Compound  Space group  System  Theory  Remark  Result  experiment
Fe2MoB4  -  (001) slab, slab thickness of about 12 Å  DFT-PBEsol  -  net spin moment 0.31 Bohr magnetons per atom  -
rutile-type ZrO2(100) surface  P4_2/mnm  film thickness 9.8 Å  DFT-PBEsol  -  E_surf 1.27 J m⁻²  ZrO2 (monoclinic, P21/c): mean surface energy = 2.9 J/m² (surface enthalpy, hydrated surface, averaged over facets, calorimetry on nanoparticles)
Ti2Pd3  Cmcm  (001) surface, 6.9 Å film  DFT (r2SCAN)  doubtful: it includes the strain energy of another functional's geometry  E_surf 1.67 J m⁻²  -
ZnPtLa2Ge2  P-6m2  neutral vacant Pt site (VPt), 24-atom simulation cell, with respect to the elemental phases  DFT-PBEsol  -  energy of formation 2.31 eV  -
CuAl  R-3m  neutral vacant Cu site (VCu), supercell of 32 atoms  DFT-PBE  doubtful: the k-mesh, or the interpolation on it, may be too coarse  electronic density of states near the Fermi level (within about 0.4 eV) 0.323 states/eV per atom  -
AlGaO3(0001) surface  R-3  film thickness 4.4 Å  DFT-PBE  -  calculated direct band gap 2.840 eV  AlGaO3 (alloy, R-3c): band gap = 6.45 eV (film, XPS energy-loss onset)
Sn2InAlSr2  P6_3mc  -  LAK  doubtful: it includes the strain energy of another functional's geometry  heat of formation -0.44 eV per atom  -
Ni2FeMn(110) surface  Pmmm  film thickness 6.3 Å  DFT-PBE  -  electronic density of states near the Fermi level (within about 0.2 eV) 0.893 states/eV per atom; degree of spin polarisation around E_F -65.83 %; largest local magnetic moment (spin contribution) 3.735 Bohr magnetons  -
ZrTaC2  P4/mmm  neutral Zr vacancy, 32-atom cell, from the pure elements  DFT-PBE  -  energy of formation 6.53 eV  -
Cd2SSe(11-20) surface  P3m1  film thickness 8.4 Å  PBEsol+D3  -  valence band maximum below the vacuum level 5.90 eV  -
Cu4OSe  P-43m  -  DFT-PBEsol  without LO-TO splitting  highest optical phonon frequency at Γ 602 1/cm  -
SnTi2O6  C222  -  SevenNet-l3i5 (machine-learned potential)  doubtful: the cell and its end members may not have kept one structure  mixing energy relative to TiO2 and SnO2 in the P6222 structure -27.10 meV per atom  -
MgCu2-type Al2Ca  -  -  DFT-PBE  -  electronic density of states near the Fermi level (within about 0.4 eV) 0.483 states/eV per atom  -
MoWTa  P3m1  -  DFT-PBE  -  V/N 16.6 Å^3/atom  -
MoSi3C4  P3m1  -  PET-OMAD-S (machine-learned potential)  without LO-TO splitting  highest optical phonon frequency at Γ 840 1/cm  -
Hg2LaMg(110) surface  Fm-3m  film thickness 7.9 Å  PET-MAD-S 1.6 (machine-learned potential)  -  E_surf 0.76 J m⁻²  -